DFT results

HSE06+D3 predicts that Rb$_{2}$CuFeCl$_{6}$ in Fm$\bar{3}$m has a volume of 23 Å³ per atom. DFT (r2SCAN) predicts that RuNb2O6 in I4/mmm has a volume of 10 Å³ per atom. r2SCAN+rVV10 gives GeSb$_{2}$Se$_{6}$ in Cm a volume of 27 Å³ per atom. r2SCAN+rVV10 predicts that Ge$_{2}$MoO$_{7}$ in I2$_{1}$2$_{1}$2$_{1}$ has a volume of 15 Å³ per atom. r2SCAN+rVV10 gives NiCoTe$_{3}$ in P$\bar{3}$1m a volume of 20 Å³ per atom. r2SCAN+rVV10 gives IrTaO$_{5}$ in P2$_{1}$/c a volume of 11 Å³ per atom. DFT (r2SCAN) gives ZrNiGe half-Heusler a volume of 17 Å³ per atom. DFT-PBEsol gives Co3ZnC in Pm-3m a volume of 10 Å³ per atom. r2SCAN+U gives NiFeHTeO$_{6}$ in P2$_{1}$ a volume of 10 Å³ per atom. r2SCAN+rVV10 gives BiGeRuO7 in Cc a volume of 11 Å³ per atom. DFT (r2SCAN) gives NaBaPoBr in P4/nmm a volume of 36 Å³ per atom. r2SCAN+U+rVV10 gives CoCrF7 in C2/m a volume of 12 Å³ per atom. r2SCAN+U gives GaTi$_{3}$O$_{6}$ in Cmmm a volume of 13 Å³ per atom. r2SCAN+rVV10 predicts that orthorhombic GaLiP4O12 in Pbcn has a volume of 13 Å³ per atom. r2SCAN+rVV10 predicts that Ga$_{3}$Se$_{4}$ in P2/c has a volume of 25 Å³ per atom. DFT (r2SCAN) gives monoclinic InRbGeCl6 in Pc a volume of 31 Å³ per atom. r2SCAN+rVV10 gives Ba3SiS in Cmcm a volume of 38 Å³ per atom. r2SCAN+rVV10 predicts that monoclinic tricobalt tetraselenide has a volume of 17 Å³ per atom. In the lab, it shows a volume of 16.29 Å³/atom (diffraction). DFT (r2SCAN) predicts that Ge2IrO6 in P42/mnm has a volume of 10 Å³ per atom. r2SCAN+rVV10 gives KCoSe$_{2}$ in C2/c a volume of 27 Å³ per atom. DFT (r2SCAN) predicts that Ti6Ge in C2/c has a volume of 17 Å³ per atom. DFT (r2SCAN) gives NaZnBi$_{6}$ in R3m a volume of 33 Å³ per atom. DFT (r2SCAN) gives YZrSbO$_{6}$ in Pca2$_{1}$ (NSP calculation) a volume of 13 Å³ per atom. r2SCAN+rVV10 gives SbTe3 in Cmcm a volume of 31 Å³ per atom.